Formula	Space group	System	measured	Theory	Remark	Result
Ti2AgZn	I4/mmm, no. 139	ISPIN = 1	-	r2SCAN meta-GGA	-	cell volume per atom 16.0 Å³/atom
RbAuUNTe	P4/nmm	-	-	r2SCAN meta-GGA	-	cell volume per atom 25.7 Å³/atom
ZrV2Sn	Fm-3m, no. 225	-	-	r2SCAN meta-GGA	-	magnetization M 0.00 Bohr magnetons per atom
Cs2PtBr6	Fm-3m, no. 225	-	-	DFT (PBE)	-	cell volume per atom 37.6 Å³/atom
Ta2Ni2Os	I4/mmm	-	-	DFT (PBE)	-	formation energy per atom -0.33 eV per atom
La5Sn3I	P63/mcm, no. 193	-	volume 31.45 Å³/atom (diffraction)	DFT (PBE)	-	cell volume per atom 32.9 Å³/atom
CrMoOF4	P-1	-	-	r²SCAN+U	-	maximum on-site magnetic moment 2.37 μB; μ_0M_s 0.00 T; FM stabilisation energy against the most favourable competing order -20 meV per magnetic atom
FeOCl	Pmn21, no. 31	-	-	r²SCAN+rVV10	-	maximum on-site magnetic moment 3.56 μB; μ_0M_s 0.00 T; FM stabilisation energy against the most favourable competing order -321.5 meV per magnetic atom
YPaO4	R-3m, no. 166	-	-	r2SCAN meta-GGA	-	decomposition energy (negative if stable) 5 meV atom⁻¹
KTl2CuO2	Pnnm	-	-	r²SCAN+rVV10	-	magnetization M 0.00 Bohr magnetons per atom
CoMn2O6	P42/mnm, no. 136	-	-	a study of an altermagnet's splitting in HSE06 (with r²SCAN's k-mesh correction)	-	average altermagnetic spin splitting (HSE06) 0.053 eV
LiMnFe4O8	C2/m, no. 12	-	-	r²SCAN+U	-	cell volume per atom 10.4 Å³/atom
LiFeO2	Imma, no. 74	-	-	r²SCAN+U	-	cell volume per atom 8.8 Å³/atom
LiMnO2	Pnnm	-	LiMnO2 (Pmmn): volume 9.23 Å³/atom (diffraction)	r²SCAN+U+rVV10	-	cell volume per atom 9.0 Å³/atom
Na2MnP	P4/nmm, no. 129	-	-	r2SCAN meta-GGA	-	maximum on-site magnetic moment 3.75 μB; μ_0M_s 0.00 T; absolute spin polarisation at the Fermi level 0.0 %; FM stabilisation energy against the most favourable competing order -478 meV per magnetic atom
MgMn5As4	P-4m2, no. 115	-	-	r2SCAN meta-GGA	the magnetic order is undecided	maximum on-site magnetic moment 4.25 μB; μ_0M_s 0.27 T; FM stabilisation energy against the most favourable competing order -411 meV per magnetic atom
Fe4Se3Br2	P4, no. 75	-	-	r²SCAN+rVV10	-	maximum on-site magnetic moment 3.22 μB; μ_0M_s 0.00 T; FM stabilisation energy against the most favourable competing order -188 meV per magnetic atom
UAu3Al4	P4/mmm, no. 123	-	-	r2SCAN meta-GGA	-	cell volume per atom 19.4 Å³/atom
BaFe2Ge2	I4/mmm	-	-	r²SCAN+rVV10	-	maximum on-site magnetic moment 2.75 μB; μ_0M_s 0.00 T; absolute spin polarisation at the Fermi level 0.0 %; FM stabilisation energy against the most favourable competing order -92 meV per magnetic atom
Ba3SnN	P63/mmc, no. 194	-	-	r²SCAN+rVV10	-	magnetization M 0.16 Bohr magnetons per atom
La2Cu3Si	P6/mmm	-	-	r2SCAN meta-GGA	-	magnetization M 0.00 Bohr magnetons per atom
LaRe4As12	Im-3, no. 204	-	-	r2SCAN meta-GGA	-	magnetization M 0.27 Bohr magnetons per atom
Co6PdPt	Fm-3m, no. 225	-	-	r2SCAN meta-GGA	-	formation energy per atom -0.02 eV per atom
SeOBr2	P21, no. 4	-	-	HSE06 hybrid DFT	-	computed energy gap 2.86 eV